Relaxed structures from a DFT study of interstitial Pt in As2Te3 (C2/m)

They can include metastable forms and reference structures, such as a clean host or a free molecule. Learned potentials proposed many of the starting structures, and made any amorphous part.

A periodic cell (20 As, 1 Pt and 30 Te atoms), relaxed in DD-RSH-CAM:
51
Lattice="-0.8559 0 9.9521 7.3066 -10.0542 0.0239 7.3066 10.0542 0.0239" pbc="T T T"
Te 5.353 -6.077 0.333
Te 12.658 0.013 0.31
Te 5.355 2.064 0.331
Te 5.354 6.024 0.287
Te 5.481 -2.012 0.419
As 10.085 -4.036 1.169
As 10.081 0.018 1.171
As 2.812 1.985 1.303
As 10.118 4.049 1.335
As 2.983 -2.006 1.6
Te 7.496 -4.04 2.8
Te 7.496 0.018 2.797
Te 7.582 -8.064 2.964
Te 7.584 4.053 2.973
Te 7.656 8.043 2.984
Te 10.93 -2.01 3.069
Te 3.786 4.063 3.345
Te 3.813 -4.047 3.402
Te 3.811 0.03 3.404
Te 11.09 1.969 3.364
As 8.548 -2.009 4.195
As 8.622 -5.939 4.311
As 8.624 1.92 4.307
As 1.386 0.027 4.39
As 8.7 6.01 4.424
Pt 12.673 -2.008 5.035
As 12.202 0.37 5.39
As 4.896 5.666 5.364
As 5.287 -5.987 5.784
As 5.223 -2.009 5.82
As 5.295 1.966 5.783
Te 9.935 -4.036 6.61
Te 9.935 0.019 6.615
Te 2.815 1.97 6.595
Te 10.112 4.064 6.616
Te 2.759 -2.007 6.69
Te 6.204 -8.107 7.193
Te 6.204 4.087 7.193
Te 6.226 -4.006 7.343
Te 6.229 -0.016 7.347
Te 6.437 8.051 7.369
As 11.236 -2.007 8.467
As 10.865 2.02 8.487
As 3.559 4.015 8.459
As 3.615 -4.002 8.654
As 3.619 -0.019 8.658
Te 8.298 -6.14 9.508
Te 8.368 -2.01 9.48
Te 8.296 2.119 9.51
Te 1.059 -0.031 9.71
Te 8.367 6.066 9.74

A periodic cell (20 As, 1 Pt and 30 Te atoms, charge +2, net moment 2 μB), relaxed in DD-RSH-CAM:
51
Lattice="-0.8559 0 9.9521 7.3066 -10.0542 0.0239 7.3066 10.0542 0.0239" pbc="T T T"
Te 5.43 -6.047 0.337
Te 12.654 -0.013 0.336
Te 5.434 -1.977 0.366
Te 5.344 2.018 0.387
Te 5.345 6.023 0.51
As 10.022 -4.051 1.214
As 10.132 0.054 1.348
As 2.797 1.939 1.336
As 2.972 -2.027 1.447
As 10.265 4.068 1.424
Te 7.338 -4.015 2.583
Te 7.37 -8.041 2.678
Te 7.438 -0.015 2.748
Te 7.541 4.175 2.874
Te 7.521 7.879 2.85
Pt 5.407 6.01 3.297
Te 3.847 -4.007 3.378
Te 10.896 -1.999 3.381
Te 3.547 3.977 3.374
Te 3.546 0.075 3.453
Te 10.927 1.952 3.468
As 8.294 -5.964 4.128
As 8.36 -2.115 4.171
As 1.039 0.044 4.202
As 8.438 1.958 4.267
As 8.755 6.026 4.409
As 5.249 -6.009 5.713
As 12.524 0.036 5.691
As 5.321 -2.008 5.765
As 5.365 1.981 5.783
As 5.236 6.018 5.788
Te 10.034 -4.045 6.538
Te 2.836 -1.986 6.605
Te 10.076 -0.023 6.649
Te 2.874 2.038 6.618
Te 10.085 4.037 6.626
Te 6.218 -8.04 7.196
Te 6.287 -4.032 7.226
Te 6.336 4.014 7.247
Te 6.269 8.078 7.16
Te 6.293 -0.02 7.308
As 3.594 -4.005 8.517
As 10.856 -1.945 8.49
As 3.589 3.927 8.533
As 3.634 0.02 8.569
As 10.935 2.008 8.585
Te 8.35 -6.082 9.517
Te 8.341 -1.984 9.54
Te 1.084 -0.069 9.601
Te 8.383 2.078 9.643
Te 8.426 6.042 9.695

A periodic cell (20 As and 30 Te atoms), relaxed in HSE06 with forces of up to 0.11 eV/Å left:
50
Lattice="-0.8559 0 9.9521 7.3066 -10.0542 0.0239 7.3066 10.0542 0.0239" pbc="T T T"
Te 5.349 6.009 0.328
Te 5.432 -6.028 0.36
Te 5.392 -2.015 0.393
Te 12.698 0.009 0.36
Te 5.318 2.011 0.375
As 2.881 -2.022 1.419
As 10.159 0.088 1.405
As 10.234 4.062 1.389
As 10.224 -3.966 1.501
As 2.626 1.983 1.5
Te 7.543 0.045 2.721
Te 7.507 4.031 2.654
Te 7.466 7.951 2.65
Te 7.493 -8.077 2.806
Te 7.575 -3.955 2.983
Te 3.64 -4.052 3.372
Te 11.049 -1.959 3.358
Te 3.536 -0.057 3.425
Te 10.964 2.014 3.375
Te 3.734 4.004 3.368
As 1.041 -0.08 4.161
As 8.498 2.063 4.17
As 8.472 6.003 4.165
As 8.612 -1.894 4.287
As 8.785 -5.713 4.611
As 5.042 5.988 5.616
As 5.349 -6.046 5.789
As 5.307 -1.987 5.788
As 12.531 -0.009 5.782
As 5.177 1.986 5.75
Te 9.858 -4.02 6.509
Te 2.849 -2.049 6.603
Te 10.083 0.029 6.639
Te 2.737 1.948 6.631
Te 10.191 4.03 6.615
Te 6.13 4.061 7.13
Te 6.141 7.933 7.124
Te 6.293 -8.084 7.251
Te 6.326 -4.012 7.254
Te 6.262 0.03 7.25
As 3.594 -3.973 8.529
As 10.914 2.093 8.58
As 10.866 -1.875 8.695
As 3.59 0.009 8.664
As 3.472 3.873 8.66
Te 1.066 -0.065 9.636
Te 8.409 2.054 9.605
Te 8.418 6.016 9.601
Te 8.296 -6.066 9.747
Te 8.371 -2.005 9.696

A periodic cell (20 As and 30 Te atoms), relaxed in DD-RSH-CAM:
50
Lattice="-0.8559 0 9.9521 7.3066 -10.0542 0.0239 7.3066 10.0542 0.0239" pbc="T T T"
Te 5.426 -6.054 0.312
Te 5.457 -2.01 0.34
Te 12.728 -0.012 0.317
Te 5.427 2.035 0.312
Te 5.423 6.047 0.293
As 10.219 -4.01 1.409
As 2.936 -2.01 1.434
As 10.216 -0.012 1.408
As 2.912 2.006 1.408
As 10.219 4.027 1.433
Te 7.631 -8.047 2.846
Te 7.621 -4.043 2.834
Te 7.621 0.02 2.834
Te 7.633 4.026 2.848
Te 7.636 8.043 2.829
Te 3.821 -4.026 3.384
Te 11.081 -2.011 3.363
Te 3.819 0.004 3.384
Te 11.134 2.007 3.385
Te 3.827 4.023 3.36
As 8.698 -6.023 4.321
As 8.638 -2.012 4.286
As 1.364 -0.007 4.288
As 8.698 2 4.322
As 8.673 6.038 4.314
As 5.091 6.015 5.644
As 5.138 -6.029 5.687
As 5.181 -2.01 5.713
As 12.396 0.02 5.667
As 5.142 2.009 5.689
Te 9.973 -4.026 6.619
Te 2.746 -2.01 6.638
Te 9.973 0.005 6.62
Te 2.705 1.996 6.626
Te 10.008 4.038 6.65
Te 6.174 -8.06 7.132
Te 6.176 4.041 7.134
Te 6.15 8.044 7.101
Te 6.222 -4.034 7.164
Te 6.223 0.012 7.166
As 3.575 4.011 8.545
As 3.634 -4.013 8.591
As 10.928 -2.01 8.58
As 3.636 -0.007 8.592
As 10.882 2.021 8.57
Te 8.38 -6.057 9.683
Te 8.386 -2.012 9.682
Te 1.113 -0.013 9.664
Te 8.38 2.034 9.685
Te 8.419 6.044 9.689

A periodic cell (20 As, 1 Pt and 30 Te atoms, charge +3, net moment 1 μB), relaxed in HSE06:
51
Lattice="-0.8559 0 9.9521 7.3066 -10.0542 0.0239 7.3066 10.0542 0.0239" pbc="T T T"
Te 5.48 -6.028 0.317
Te 5.451 -2.032 0.336
Te 12.68 0.048 0.413
Te 5.307 1.932 0.402
Te 5.341 6.025 0.58
As 10.018 -3.968 1.201
As 3.003 -2.116 1.379
As 10.103 0.204 1.396
As 2.559 1.773 1.427
As 10.316 4.094 1.398
Te 7.401 -8.158 2.715
Te 7.467 0.045 2.713
Te 7.609 4.133 2.828
Te 7.568 7.752 2.824
Te 7.549 -3.971 2.908
Te 3.904 -4.06 3.339
Te 11.005 -1.896 3.317
Te 3.846 3.974 3.333
Pt 5.463 6.068 3.28
Te 10.914 1.933 3.427
Te 3.417 0.013 3.492
As 8.531 -1.94 4.249
As 0.896 -0.042 4.212
As 8.424 1.989 4.241
As 8.834 5.973 4.394
As 8.867 -5.623 4.542
As 5.35 -6.057 5.708
As 5.312 -2.012 5.705
As 12.533 0.009 5.725
As 5.168 1.992 5.669
As 5.149 6.032 5.716
Te 9.841 -3.974 6.386
Te 2.845 -2.027 6.549
Te 10.193 3.986 6.585
Te 10.082 -0.03 6.705
Te 2.744 2.029 6.706
Te 6.265 4.02 7.015
Te 6.273 8.014 7.074
Te 6.271 -8.074 7.213
Te 6.331 -4.023 7.159
Te 6.23 0.008 7.191
As 3.618 -4.011 8.436
As 3.675 -0.024 8.622
As 10.975 2.081 8.618
As 10.842 -1.736 8.671
As 3.49 3.748 8.678
Te 8.303 -6.09 9.637
Te 8.343 -1.978 9.564
Te 1.078 -0.157 9.598
Te 8.417 2.14 9.611
Te 8.48 6.008 9.634

A periodic cell (20 As, 1 Pt and 30 Te atoms, charge +2), relaxed in HSE06:
51
Lattice="-0.8559 0 9.9521 7.3066 -10.0542 0.0239 7.3066 10.0542 0.0239" pbc="T T T"
Te 5.344 2.051 0.208
Te 5.453 -2.04 0.29
Te 5.437 -6.093 0.369
Te 12.591 -0.007 0.463
Te 5.343 6.168 0.684
As 2.832 1.987 1.228
As 10.047 -3.831 1.332
As 3.029 -2.143 1.376
As 10.064 0.059 1.447
As 10.26 3.976 1.471
Te 7.263 0.085 2.553
Te 7.343 -4.099 2.697
Te 7.567 -7.974 2.902
Te 7.553 4.058 2.865
Te 7.612 7.833 2.934
Te 3.876 4.067 3.306
Pt 5.484 6.251 3.347
Te 3.874 -4.112 3.389
Te 10.584 -1.979 3.435
Te 3.675 0.053 3.505
Te 10.88 1.891 3.456
As 8.051 -1.966 4.082
As 8.367 1.903 4.172
As 8.654 -5.865 4.264
As 1.199 0.047 4.328
As 8.79 5.946 4.43
As 5.102 1.968 5.528
As 5.13 -2.041 5.629
As 5.338 -6.086 5.76
As 5.214 6.101 5.774
As 12.707 0.037 5.858
Te 9.986 -3.988 6.465
Te 2.708 -2.08 6.61
Te 2.688 2.036 6.581
Te 10.167 3.934 6.625
Te 10.2 -0.051 6.664
Te 6.23 4.011 7.004
Te 6.252 -4.011 7.131
Te 6.138 -0.015 7.062
Te 6.343 -8.032 7.344
Te 6.348 8.055 7.252
As 3.416 3.952 8.317
As 3.587 -4.11 8.454
As 10.866 -1.806 8.623
As 3.676 -0.033 8.592
As 10.931 2.013 8.671
Te 8.35 -1.951 9.547
Te 8.332 -6.05 9.556
Te 8.392 2.095 9.618
Te 1.113 -0.095 9.661
Te 8.47 5.988 9.717

A periodic cell (20 As, 1 Pt and 30 Te atoms, charge +3, net moment 1 μB), relaxed in DD-RSH-CAM:
51
Lattice="-0.8559 0 9.9521 7.3066 -10.0542 0.0239 7.3066 10.0542 0.0239" pbc="T T T"
Te 5.505 -6.027 0.325
Te 5.466 -2.024 0.35
Te 12.69 0.047 0.412
Te 5.284 1.941 0.41
Te 5.343 6.024 0.556
As 10.006 -3.968 1.217
As 2.999 -2.116 1.395
As 10.089 0.183 1.391
As 2.547 1.778 1.432
As 10.316 4.072 1.404
Te 7.371 -8.124 2.734
Te 7.457 0.057 2.71
Te 7.641 4.126 2.836
Te 7.578 7.76 2.824
Te 7.53 -3.976 2.867
Te 3.932 -4.059 3.344
Te 10.998 -1.899 3.319
Te 3.831 3.968 3.317
Pt 5.471 6.06 3.281
Te 10.952 1.929 3.425
Te 3.428 0.022 3.494
As 8.51 -1.945 4.247
As 0.884 -0.025 4.226
As 8.45 1.983 4.262
As 8.858 5.98 4.423
As 8.829 -5.654 4.527
As 5.369 -6.048 5.695
As 5.326 -2.007 5.7
As 12.543 0.001 5.71
As 5.161 1.998 5.654
As 5.131 6.028 5.727
Te 9.791 -3.986 6.389
Te 2.844 -2.021 6.546
Te 10.199 3.99 6.574
Te 10.076 -0.022 6.701
Te 2.721 2.024 6.699
Te 6.252 4.018 7.043
Te 6.274 8.009 7.101
Te 6.287 -8.076 7.209
Te 6.349 -4.017 7.176
Te 6.231 0.022 7.202
As 3.648 -4.013 8.455
As 3.668 -0.023 8.603
As 10.996 2.073 8.594
As 10.871 -1.763 8.661
As 3.483 3.773 8.666
Te 8.281 -6.09 9.632
Te 8.345 -1.965 9.553
Te 1.054 -0.171 9.593
Te 8.414 2.144 9.595
Te 8.48 6.004 9.635

A periodic cell (20 As, 1 Pt and 30 Te atoms, charge +2), relaxed in r2SCAN+rVV10 with forces of up to 0.11 eV/Å left:
51
Lattice="-0.8559 0 9.9521 7.3066 -10.0542 0.0239 7.3066 10.0542 0.0239" pbc="T T T"
Te 5.466 -2.021 0.303
Te 5.364 2.059 0.26
Te 5.457 -6.099 0.376
Te 12.63 -0.029 0.479
Te 5.335 6.127 0.622
As 10.008 -3.887 1.319
As 2.839 1.992 1.271
As 3.011 -2.11 1.368
As 10.071 0.046 1.43
As 10.265 3.975 1.472
Te 7.312 -4.062 2.649
Te 7.257 0.079 2.561
Te 7.5 -8.006 2.867
Te 7.515 4.106 2.864
Te 7.598 7.862 2.911
Te 3.778 4.045 3.291
Pt 5.492 6.204 3.325
Te 3.877 -4.096 3.384
Te 10.632 -1.995 3.441
Te 3.683 0.065 3.47
Te 10.866 1.887 3.47
As 8.066 -1.966 4.095
As 8.534 -5.881 4.228
As 8.333 1.924 4.188
As 1.189 0.058 4.329
As 8.793 5.986 4.438
As 5.181 -2.039 5.641
As 5.157 1.963 5.562
As 5.351 -6.075 5.755
As 12.741 0.023 5.848
As 5.257 6.082 5.774
Te 10.004 -3.983 6.455
Te 2.728 -2.063 6.599
Te 10.204 -0.049 6.639
Te 2.703 2.041 6.588
Te 10.162 3.934 6.627
Te 6.184 -0.002 7.105
Te 6.271 3.998 7.064
Te 6.283 -4.011 7.158
Te 6.362 -8.034 7.341
Te 6.382 8.058 7.282
As 3.45 3.978 8.372
As 3.599 -4.087 8.485
As 10.873 -1.847 8.621
As 3.643 -0.003 8.575
As 10.933 1.983 8.642
Te 8.327 -1.958 9.533
Te 8.312 -6.037 9.556
Te 1.063 -0.093 9.637
Te 8.371 2.081 9.601
Te 8.443 5.986 9.7

A periodic cell (20 As, 1 Pt and 30 Te atoms, charge +3, net moment 1 μB), relaxed in r2SCAN+rVV10 with forces of up to 0.11 eV/Å left:
51
Lattice="-0.8559 0 9.9521 7.3066 -10.0542 0.0239 7.3066 10.0542 0.0239" pbc="T T T"
Te 5.301 -2.002 0.304
Te 5.412 -5.897 0.362
Te 12.754 0.043 0.433
Te 5.403 1.887 0.367
Te 5.439 5.989 0.434
As 10.206 -4.234 1.406
As 10.233 0.198 1.405
As 2.802 1.971 1.391
As 10.103 4.059 1.412
As 2.811 -2.002 1.46
Te 7.545 -8.018 2.843
Te 7.498 -4.025 2.926
Te 7.51 0.011 2.942
Te 7.568 4.008 2.851
Te 7.483 8.046 2.88
Te 11.058 1.986 3.331
Te 3.723 4.055 3.308
Te 3.682 -4.012 3.366
Te 3.672 0.013 3.369
Te 11.225 -2.017 3.654
As 8.608 -2.01 4.281
As 1.22 -0.002 4.32
As 8.54 6.043 4.347
As 8.586 -6.058 4.369
As 8.617 2.031 4.388
As 4.871 -1.998 5.53
As 12.365 -0.178 5.645
As 5.295 -6.082 5.662
As 5.288 2.062 5.68
As 5.162 6.127 5.68
Te 2.794 2.09 6.538
Te 2.497 -1.999 6.608
Te 10.108 3.958 6.561
Te 10.027 -4.087 6.729
Pt 8.256 -2.028 6.717
Te 9.948 0.063 6.723
Te 6.133 -3.838 7.095
Te 6.129 -0.143 7.106
Te 6.265 -8.027 7.154
Te 6.286 4.005 7.191
Te 6.246 8.046 7.177
As 3.463 -3.969 8.575
As 3.466 -0.037 8.568
As 11.057 2.146 8.634
As 3.717 3.895 8.606
As 11.047 -2.043 8.808
Te 8.387 -2.022 9.457
Te 8.399 -6.047 9.639
Te 0.966 0.027 9.63
Te 8.414 2.025 9.65
Te 8.279 6.02 9.651
